| formula | symmetry | system | method | remark | result | observed |
|---|---|---|---|---|---|---|
| Hg4CdS3Te2 | R3m | - | DFT (LDA) | - | lowest q = 0 optical phonon frequency ν_opt (minus sign if imaginary) 16.57 1/cm | - |
| NbMo2Se2Te4 | P3m1 | at 4.5 GPa | DFT (LDA) | - | computed electronic band gap 0.00 eV | - |
| intermetallic HfZr3Ag2 | P4mm | - | DFT-r2SCAN | - | E_f -0.11 eV atom⁻¹ | - |
| intermetallic Ta2Nb7 | C2/m | biaxial ε∥ = +1%, (100) plane | vdW-DF3-opt2 | - | electronic density of states near the Fermi level (within about 0.2 eV) 1.494 states/eV per atom | - |
| ZrNi2Cu3 | P6/mmm | - | DFT-r2SCAN | - | phonon-limited basal-plane resistivity at 300 K 20.55 micro-ohm cm; c-axis resistivity due to electron-phonon scattering at 300 K 8.246 micro-ohm cm; e-ph coupling constant 0.219; average distance an electron travels between collisions at 300 K 9.911 nm | - |
| mercury copper sulfide (Hg2Cu3S5) | R3m | - | vdW-DF3-opt1 | - | V/N 19.9 Å^3/atom | - |
| cesium rubidium iridium sulfide (CsRb2Ir3S6) | Cm | biaxial ε∥ = +2%, (001) plane | PET-MAD-S 1.6+D3(BJ) (machine-learned potential) | - | energy difference ΔE with respect to the unstrained lattice 8.735 meV atom⁻¹; average in-plane stress (σxx + σyy)/2 (tensile > 0) 3.213 GPa | - |
| sodium magnesium mercury fluoride (Na2MgHgF6) | R3 | +0.5% uniaxial deformation along [1-100] | DFT-PBEsol | - | lowest q = 0 optical phonon frequency ν_opt (minus sign if imaginary) 103.1 1/cm; mean electronic dielectric constant ε∞ 2.356; long-wavelength index of refraction (isotropic average) 1.535 | - |
| InTlSr2BrCl5 | P1 | - | DFT-PBEsol | - | polycrystalline shear wave velocity 1.245 km s⁻¹; Debye temperature from elastic wave velocities 129.7 K | - |
| intermetallic ZrV4Mo3 | P4/mmm | - | PET-OMat-S (machine-learned potential) | - | B0 174 GPa | - |
| Sr3PdAs4 | Immm | - | DFT (LDA) | - | E_f -0.98 eV atom⁻¹ | - |
| tetragonal yttrium niobate | - | +1.5% uniaxial deformation along [001] | r²SCAN+D3(BJ) | without LO-TO splitting | maximum zone-center phonon frequency (no LO-TO splitting) 806 1/cm | unstrained YNbO4 (M fergusonite (monoclinic), C2/c): highest zone-centre phonon 832 cm⁻¹ (Raman-active modes only, Raman spectroscopy) |
| PdK2F3Br | Amm2 | - | DD-RSH-CAM | - | computed direct gap Eg,dir 5.228 eV | - |
| yttrium nickel silicide (YNi4Si) | Cmmm | with the lattice vectors of YNi4Al | GAM | - | electronic density of states near the Fermi level (within about 0.2 eV) 0.686 states/eV per atom | - |
| intermetallic Pd2Tl3 | P-3m1 | biaxial ε∥ = -0.8%, (10-10) plane | DFT-HSE06 | - | electronic density of states near the Fermi level (within about 0.2 eV) 0.239 states/eV per atom; energy difference ΔE with respect to the unstrained lattice 0.800 meV atom⁻¹; average in-plane stress (σxx + σyy)/2 (tensile > 0) -0.774 GPa | - |
| HgBe4S5 | I-4m2 | -2% uniaxial strain along [110] | GAM | - | mean electronic dielectric constant ε∞ 5.687; long-wavelength index of refraction (isotropic average) 2.385 | - |
| Na2Rb4AsP | P-6m2 | with the lattice vectors of K4Na2AsP | M08-HX | - | computed electronic band gap 2.45 eV | - |
| Sr3Ba3P3ICl2 | Cm | - | DFT-r2SCAN | - | lowest q = 0 optical phonon frequency ν_opt (minus sign if imaginary) 59.54 1/cm | - |
| magnesium zinc sulfide (Mg4ZnS5) | R3m | - | DFT-HSE06 | - | cell length a 3.968 Å; c-axis length 48.69 Å; crystallographic density Dx 2.422 g/cm³; mean nearest-neighbour distance 2.418 Å | - |
| intermetallic WPd3 | I4/mmm | - | DFT-r2SCAN | - | V/N 14.8 Å^3/atom | - |
| η-manganese(II) nitride | I4/mmm | - | DFT-HSE06 | - | electronic density of states near the Fermi level (within about 0.4 eV) 0.154 states/eV per atom; largest local magnetic moment (spin contribution) 3.932 Bohr magnetons | ordered moment 3.4 μB (for Mn, 11 K, neutron powder diffraction) |
| hafnium tantalum vanadium nitride (Hf2TaV3N6) | R32 | with the lattice vectors of Hf2TaNb3N6 | DFT-r2SCAN | - | mean nearest-neighbour distance 2.189 Å; mean distance between the vanadium site and the 6 closest atoms 2.175 Å | - |
| aluminum tungsten carbide (AlW2C2) | Immm | - | SevenNet-l3i5 (machine-learned potential) | doubtful: it relaxed to a cell whose proportions differ from the given one's by over 8%; without LO-TO splitting | maximum zone-center phonon frequency (no LO-TO splitting) 657 1/cm | - |
| Al2Ga3BAs6 | P3m1 | biaxial ε∥ = -0.8%, (0001) plane | GFN1-xTB (tight binding) | - | lowest q = 0 optical phonon frequency ν_opt (minus sign if imaginary) 31.29 1/cm | - |
| palladium nickel germanide (PdNi3Ge2) | P4mm | - | PET-OMat-S (machine-learned potential) | - | V/N 13.2 Å^3/atom | - |
| Si3As4 | P-43m | - | DFT-r2SCAN | - | E_f -0.06 eV atom⁻¹ | - |
| calcium magnesium telluride (Ca4MgTe5) | Immm | biaxial ε∥ = +1%, (001) plane | HISS | - | computed electronic band gap 2.76 eV | - |
| potassium sodium tin oxide (K2Na2SnO4) | C2/m | - | DFT (LDA) | doubtful | hole effective mass (harmonic mean over directions) 1.288 m0 | - |
| magnesium mercury selenide (Mg3HgSe4) | P-43m | biaxial ε∥ = +0.8%, (111) plane | DFT-r2SCAN | - | energy difference ΔE with respect to the unstrained lattice 0.925 meV atom⁻¹; average in-plane stress (σxx + σyy)/2 (tensile > 0) 0.701 GPa | - |
| Na6OS2 | P-3m1 | - | PBEsol+D3(BJ) | - | CBM effective mass 0.25 m0 | - |
| Rb4SSe | P4/mmm | - | SevenNet-0 (machine-learned potential) | - | E_f -1.04 eV atom⁻¹ | - |
| LiS | P-1 | - | B1WC | - | computed electronic band gap 2.73 eV | - |